First-principles data

1. ordered Cd₀.₅Zn₀.₅O (No. 115), Al on the Zn site, 1 in 8: HSE calculated widest gap near the Fermi level 1.258 eV, calculated gap between filled and empty levels 0.000 eV
2. delafossite silver aluminate (No. 166): HSE calculated widest gap near the Fermi level 2.835 eV, calculated gap between filled and empty levels 2.835 eV [experiment: band gap 3.2 eV (3-layer polytype, powder, diffuse reflectance)]